Simulation summary

Formula, Space group, Case, Functional, Remark, Calculated E_gap [eV], expt.
BiSI, No. 156, -, HSE06+D3, -, 2.54, BiSI (Pnma): band gap 1.59 eV
Mg2SiO4, No. 36, under biaxial strain of +1.2% in the (001) plane, HSE12, -, 7.10, unstrained Mg2SiO4 (Pnma): optical gap 8.4 eV (optical absorption and reflectivity)
Rh7Sn, No. 225, -, LDA (VWN), -, 0.00, -
In2AlGaSe4, P1, -, DD-r²SCANH, -, 1.73, -
BaBeGeO4, No. 8, keeping the BaBeSiO4 lattice, r²SCAN+D3(BJ)-ATM, -, 4.84, -
KRbNa2Cd2Te4, No. 21, -, B1WC, -, 1.84, -
CdZn3S4, Amm2, -0.8% biaxial strain in the (001) plane, HSE, -, 2.83, "Cd0.25Zn0.75S (alloy, P63mc): band gap 3.2 eV (film, optical absorption)"
Sn2GeSiO8, No. 44, -, GGA-PBEsol, -, 1.68, -
BaLaRh2Ge2, No. 99, -, r²SCAN, -, 0.00, -
ordered MgSe0.5Te0.5, No. 123, -, HSE, -, 1.41, -
In7N3Sb4, R3, at 4 GPa, r²SCAN, -, 0.00, -
Al2O3, Cmc21, +1% biaxial strain in the (001) plane, HSE, -, 5.92, "unstrained Al2O3 (α, R-3c): band gap 8.8 eV (direct)"
AlBNP, No. 25, "biaxially strained by -3% in the (010) plane, cell otherwise fixed", r²SCAN+D4, -, 0.00, -
ordered InSb0.25P0.75, No. 8, -, HSE12s, -, 0.47, -
rock-salt LaS, No. 225, -, HSEsol, -, 0.00, "band gap 0 eV (a metal, no gap)"
Hf2PtS4Te2, No. 8, -, rVV10, -, 0.00, -
BaMg2SbBi, No. 156, -, PBEsol0, -, 1.85, -
ZrV2Ru3, P4/mmm, -, HSE12s, -, 0.00, -
La6Cu3Ni, Amm2, -0.5% uniaxial strain along [010], r²SCAN+SOC, -, 0.00, -
Pt3Cu2Ge, No. 65, -, HSE, -, 0.00, -
Ge6SSeTe4, No. 156, under biaxial strain of -3% in the (0001) plane, rMS-RPBEl, -, 0.00, -
TaV5W2, No. 139, -, GGA-PBEsol, -, 0.00, -
Nb6Cr, No. 12, uniaxially strained by -1% along [100], r²SCAN+rVV10, -, 0.00, -
Al2BPAs2, No. 156, under biaxial strain of +0.5% in the (0001) plane, HSE, -, 1.09, -
tungstenite (WS2), No. 194, under biaxial strain of +1.5% in the (0001) plane, GFN1-xTB (tight binding), doubtful: it relaxed to a cell whose proportions differ from the given one's by over 8%, 1.52, "unstrained WS2 (P63/mmc): band gap 1.4 eV (indirect, bulk)"
SrZnC2O6, No. 148, under biaxial strain of +0.75% in the (10-10) plane, GGA-PBEsol, -, 3.94, -
Ca2Mg3Pd, R-3m, -, GGA-PBEsol, -, 0.00, -
Ba4Tl3InAs4, No. 8, -, DFT-LDA, -, 0.88, -
SnSi6C, No. 8, -, HSE, -, 0.00, -
Sr2Lu2Cu2SeS5, No. 8, -, HSE, -, 2.20, -
NiCuGaAl, No. 216, -, HSE, -, 0.00, -
beta′-MoO3, P21/c, +6.75% shear strain between [010] and [001], r²SCAN, -, 2.02, unstrained MoO3 (Pnma): band gap 2.9 eV (crystalline)